DFT results

Task: estimate the HSE06 hybrid DFT result for Ba3Ca4H12Cl2 (space group P-6).
Answer: calculated direct band gap 4.21 eV and calculated band-gap energy (incl. SOC) 4.16 eV

Task: estimate the HSE06 hybrid DFT result for Ba2PtI2 (space group R-3m).
Answer: calculated direct band gap 2.77 eV and calculated band-gap energy (incl. SOC) 2.28 eV

Task: estimate the HSE06 hybrid DFT result for ilmenite sodium bismuthate(V) (space group R-3).
Answer: calculated direct band gap 2.87 eV and ρ 6.47 g/cc
Experiment gives it a density of 6.5 g/cm³ (given as relative density).

Q: What does HSE06 hybrid DFT give for lithium gallium oxide (space group Pmc21)?
A: The calculated direct band gap is 4.99 eV and the calculated band-gap energy (incl. SOC) is 4.98 eV.
Measurements on LiGaO2 (Pna21) find a band gap of 5.2 eV and a band gap of 5.6 eV (powder, optical band gap).

Task: estimate the HSE06 hybrid DFT result for CsCl-type cesium iodide.
Answer: calculated direct band gap 5.05 eV and calculated band-gap energy (incl. SOC) 4.69 eV
As measured, it has a band gap of 6.4 eV (B2 (CsCl type), at zero pressure) and a band gap of 6.2 eV.

Q: What does r²SCAN+U give for Mg13Ni4VO18 (space group C2)?
A: The calculated direct band gap is 1.55 eV.

Task: estimate the r²SCAN+rVV10 result for AcSBr (space group Pbca).
Answer: calculated direct band gap 3.60 eV

Q: What does HSE06 hybrid DFT give for FeW4(N2)2(N3)22Br (space group P1)?
A: The calculated direct band gap is 0.54 eV.

Q: What does r²SCANh give for stannite-type copper zinc tin sulfide?
A: The calculated direct band gap is 1.06 eV, the ρ is 4.61 g/cc and the formation energy with respect to competing phases is -14 meV/atom.
As measured, it has a density of 4.54 g/cm³ (kesterite, powder, measured density, not X-ray, direct density measurement).

Q: What does HSE06 hybrid DFT give for CsAlTe2 (space group C2/c)?
A: The calculated direct band gap is 3.11 eV, the calculated band-gap energy (incl. SOC) is 2.82 eV, the ρ is 4.02 g/cc and the formation energy with respect to competing phases is -95 meV/atom.

Task: estimate the HSE06 hybrid DFT result for Nb2O5 (space group C2).
Answer: calculated direct band gap 3.58 eV, calculated band-gap energy (incl. SOC) 3.22 eV, ρ 4.50 g/cc and formation energy with respect to competing phases -77 meV/atom
In experiments on Nb2O5 (orthorhombic, Pbam), the band gap is 3.5 eV. In experiments on Nb2O5 (phase not stated), the band gap is 3.49 eV (approximate) and the density is 4.55 g/cm³.

Task: estimate the HSE06 hybrid DFT result for Ba5Sr3Ca8Si8 (space group Pm).
Answer: calculated direct band gap 0.69 eV and calculated band-gap energy (incl. SOC) 0.69 eV